First-principles data

Hf2ZrCo3Ni3Ga3 (Imm2) | r2SCAN | magnetic moment per atom 0.50 μB/atom
Y3AuZn2 (P4/mmm) | HSE06 | calculated band gap 0.00 eV
La6LuScO2 (Fm-3m), (001)-plane biaxial strain: -0.5% | MACE-MPA-0 (machine-learned potential) | lowest zone-centre optic mode frequency (negative when imaginary) -28.12 cm⁻¹
Zr2CN (P6_3/mmc), constrained to the Nb2CN lattice | r2SCAN | mean nearest-neighbour (NN) spacing 2.223 Å | average nearest-neighbor distance at the 6-coordinate Zr site 2.239 Å
Hf3Si2 (P4/mbm) | PBEsol (remark: without LO-TO splitting) | highest-frequency Γ mode without LO–TO splitting 420 cm⁻¹
NaAgS (F-43m) | PBEsol | modulus of rigidity (Hill average) 20.47 GPa | Young's modulus (Voigt–Reuss–Hill average) 54.09 GPa | elastic constant C11 80.83 GPa | elastic constant C12 35.18 GPa | elastic constant C44 19.04 GPa
monoclinic wolframite-type CuWO4 (P2/c), +1% biaxial strain in the (010) plane | r2SCAN (remark: not the ground state) | maximum site-projected spin moment 0.706 Bohr magnetons | elastic strain energy 1.431 meV per atom; vs experimental value: unstrained CuWO4 (P-1): ordered moment = 0.67 μB (for Cu)
Ni2In3 (P-3m1), +2% biaxial strain in the (11-20) plane, other dimensions held | r2SCAN | average DOS within approximately ±0.2 eV of the Fermi level 0.319 states/eV per atom | elastic strain energy 10.54 meV per atom | mean in-plane stress σ_∥ (positive = tensile) 4.570 GPa